DFT results

With r2SCAN, we obtain for rhombohedral AgIn₃Ni₈ in No. 160 (+1.5% biaxial strain in the (10-10) plane, other dimensions held) a density of states within about 0.4 eV of the Fermi level of 1.086 states/eV per atom, an energy relative to the unstrained cell of 5.911 meV/atom and a mean in-plane stress, positive in tension of 4.641 GPa.
Calculations on SrPbO3 in R-3c with MS-B86bl yield a volume of 15.5 Å³ per atom. In experiments on SrPbO3 (Pnma), the volume is 14.54 Å³/atom (diffraction).
With r2SCAN, we obtain for delafossite PdCoO2 in R-3m (+2% uniaxial strain along [0001]) a density of states within about 0.2 eV of the Fermi level of 0.135 states/eV per atom, an energy relative to the unstrained cell of 6.325 meV/atom and a uniaxial stress, positive in tension of 9.847 GPa.
With PBEsol, we obtain for orthorhombic CCa₃ in No. 67 a volume of 27.4 Å³ per atom.
With WC, we obtain for rock-salt TaC in Fm-3m (-1.6% biaxial strain in the (001) plane) a density of states within about 0.2 eV of the Fermi level of 0.304 states/eV per atom and a mean Fermi velocity of 9.796 10⁵ m/s.
With r2SCAN, we obtain for VMoCu14 in Imm2 (on the lattice of VMoNi14) a density of states within about 0.4 eV of the Fermi level of 0.481 states/eV per atom, a spin polarisation near the Fermi level of 6.79 % and a largest spin moment on one atom of 1.705 μB.
With PBEsol, we obtain for tetragonal Cu₅MnSb in No. 123 a net moment of 0.57 μB per atom.
Calculations on orthorhombic CdKS₄SiTl in No. 23 with LDA yield a calculated smallest direct gap of 2.673 eV.
With r2SCAN, we obtain for 4H-Ge in P63/mmc an elastic Debye temperature of 373.3 K. Experiment gives Ge (diamond, Fd-3m) a Debye temperature of 370 K (0 K).
Calculations on trigonal CN₄Nb₂Ta₃ in No. 156 with HSE06 yield a density of states within about 0.2 eV of the Fermi level of 0.203 states/eV per atom.
Calculations on hexagonal Br₃CsMn in No. 194 with HISS (remark: not the ground state) yield a mean electron mass of 0.99 electron masses.
With r2SCAN, we obtain for monoclinic NiPd₂Rh₇ in No. 5 (+0.8% biaxial strain in the (001) plane) a net moment of 0.31 μB per atom.
With rev-vdW-DF2, we obtain for ZrTeSe4 in C2/m a mean electron mass of 0.12 electron masses.
Calculations on alpha-Ti in P63/mmc with PBEsol yield a volume of 16.6 Å³ per atom. When it is measured, the volume is 17.64 Å³/atom (diffraction).
Calculations on orthorhombic AuBrS₂ in No. 20 with r2SCAN+rVV10 yield a calculated smallest direct gap of 1.059 eV.
Calculations on triclinic As₂BrClSr₄ in No. 2 (at 1.5 GPa) with HSE06 yield a lattice constant a of 8.773 Å, a lattice constant b of 8.842 Å, a lattice constant c of 8.844 Å, a density of 4.180 g/cm³, a mean distance to the nearest neighbour of 3.050 Å and a shortest distance from Br to its first shell of neighbours of 3.150 Å.